Calculated properties

Compound; Space group; Case; Method; Remark; Result; measured
Cu3S4; #227; -; r2SCAN meta-GGA; -; "density 4.620 g/cm^3; average nearest-neighbor distance ⟨d_NN⟩ 2.265 Å; unit cell dimension a 9.715 Å; mean first-shell distance ⟨R⟩ for the Cu site 2.326 Å"; -
Cd7S5Se2; #119; strained +3.38% in shear between [001] and [110]; GGA-PBEsol; -; "harmonic average of the effective mass of holes over crystal directions 0.266 m0; strain energy 2.257 meV/atom; shearing stress 0.828 GPa"; -
BeZnO2; #156; -0.75% biaxial strain parallel to (0001); GW (G0W0 from PBE); -; calculated bandgap energy 4.0 eV; -
Ti2Pt2SiGe; P-4m2; -2.4% uniaxial strain along [100]; PET-OMAD-S (machine-learned potential); without LO-TO splitting; ω_max(Γ) 341 cm⁻¹; -
trigonal selenium; -; -; RPBE+D3; doubtful: it relaxed to a cell whose proportions differ from the given one's by over 8%; calculated bandgap energy 0.9 eV; band gap 1.79 eV
Mn3IrN; #115; -; GGA-PBE; -; formation energy per atom -0.3 eV per atom; -
NbW2MoS5Te3; Pm; -2% biaxial strain in the (001) plane; DFT-LDA; -; mean atomic volume 20 Å3/atom; -
SiGe; P3m1; -; GGA-PBEsol; -; "unit cell dimension a 3.923 Å; lattice parameter c 9.606 Å; density 3.919 g/cm^3; average nearest-neighbor distance ⟨d_NN⟩ 2.385 Å"; -
Y5Pb3; #193; -; DFT-LDA; -; electronic DOS in a window of about ±0.4 eV centered on the Fermi energy 0.689 states/eV per atom; -
Ta2SiGe; Pmmm; -; GGA-PBEsol; without LO-TO splitting; ω_max(Γ) 360 cm⁻¹; -
K2HgO2; #139; +1% axial strain in the [110] direction; HSE06@PBE; -; calculated minimum direct energy gap 3.786 eV; -
Sr2ZrSnO6; #25; pressure: 6 GPa; PET-MAD-S 1.6 (machine-learned potential); doubtful; mean atomic volume 13 Å3/atom; -
tin monoxide; -; 2D sheet, in-plane strain: -2%, biaxial; GGA-PBE; -; "strain energy 7.976 meV/atom; average in-plane stress (tensile positive) -1.565 N/m"; -
Ga5BN4P2; P3m1; -; PET-OMAD-S (machine-learned potential); -; formation energy per atom -0.4 eV per atom; -
InAlAsSb; #25; -; GGA-PBE; doubtful: the gap is so narrow that the bands may be crossed or inverted; calculated bandgap energy 0.0 eV; -
MgZnO2; Cm; +3% uniaxial strain along [001]; GGA-PBE; -; "harmonic average of the effective mass of holes over crystal directions 0.904 m0; strain energy 3.991 meV/atom; axial stress under uniaxial loading (tensile positive) 3.564 GPa"; -
HfNb3Al2C2; #156; -; GGA-PBEsol; doubtful: it includes the strain energy of another functional's geometry; formation energy per atom -0.6 eV per atom; -
tetrataenite (FeNi); -; -1% biaxial strain parallel to (001); AM05; -; magnetic moment 1.5 Bohr magnetons per atom; unstrained FeNi (alloy, Fm-3m): saturation moment per atom 1.64 μB (magnetic induction)
EuCaMn4P4; P2/m; -; MACE-MPA-0 (machine-learned potential); -; "G_H 44.88 GPa; polycrystalline Young's modulus (Hill) 111.2 GPa"; -
TaNbAsP; #8; -1.2% axial strain in the [010] direction; GGA-PBE; -; "strain energy 1.487 meV/atom; axial stress under uniaxial loading (tensile positive) -2.496 GPa"; -
Sn2S3Se; -; sheet, +2% biaxial strain in its plane; DFT-LDA; -; calculated bandgap energy 1.0 eV; -
La3Mg; #221; -; r2SCAN+D3(BJ); -; formation energy per atom 0.0 eV per atom; -
molybdenum diselenide; -; 2D sheet, uniaxial strain of +2.4% in the sheet plane, transverse to the shortest primitive vector; PW91; -; average electron effective mass 0.51 m0; -
MoVAl; I4mm; -; GGA-PBEsol; -; mean atomic volume 15 Å3/atom; -
AlInSb2; #216; -; SevenNet-0 (machine-learned potential); -; formation energy per atom -0.1 eV per atom; -
Bi3SbTe6; R3m; +1% biaxial strain in the (001) plane; PBE+D3(BJ); -; "lattice parameter c 59.70 Å; density 7.538 g/cm^3; average nearest-neighbor distance ⟨d_NN⟩ 3.092 Å; shortest Sb nearest-neighbour distance 3.029 Å; longest Sb–X distance (X = first-shell neighbor) 3.173 Å; lattice strain Δd/d_0 of the (001) planes -1.088 %"; -
CuAlSn2O6; #146; -; LDA+U; doubtful; electronic DOS in a window of about ±0.2 eV centered on the Fermi energy 0.068 states/eV per atom; -
Sn2TeS; #123; -; GGA-PBEsol; -; frequency of the lowest Γ-point optical mode (negative values denote imaginary frequencies) -96.83 cm⁻¹; -
Ag2V2O3Se3; R3; at 4 GPa; GGA-PBE; -; magnetic moment 0.2 Bohr magnetons per atom; -
chalcopyrite magnesium silicon nitride; -; -; CHGNet 0.3.0 (machine-learned potential); -; mean atomic volume 11 Å3/atom; -
Mg3ZnO4; #221; -; PBE+D3(BJ); -; calculated bandgap energy 2.2 eV; -
Sr3P4; #43; -; WC; -; average electron effective mass 0.69 m0; -